K1 P2 Sn2 (P6_3/mmc) by DFT-r2SCAN -> total magnetic moment per atom 0.00 μ_B/atom
LiCu2Ge (Fm-3m) by r2SCAN, at 300 K with vibrations -> phonon-corrected volume V at 300 K from the r2SCAN meta-GGA 12.71 Å³ per atom; vs measured: volume = 12.78 Å³/atom (diffraction)
Ba1 H1 Pd2 (Fd-3m) by DFT-r2SCAN -> E_f -0.52 eV atom⁻¹
hafnium dichloride (R3m) by r2SCAN+rVV10 -> total magnetic moment per atom 0.00 μ_B/atom
Ti2Nb3Al15 (Immm) by DFT-r2SCAN -> E_f -0.46 eV atom⁻¹
Mg5 Pd8 Tm3 (Pm-3m) by DFT-r2SCAN -> E_f -0.82 eV atom⁻¹
Li1 Mo1 O6 V1 (Ama2) by DFT-PBE -> total magnetic moment per atom 0.00 μ_B/atom
cobalt(II) fluoride (P-31m) by r2SCAN+U -> total magnetic moment per atom 0.33 μ_B/atom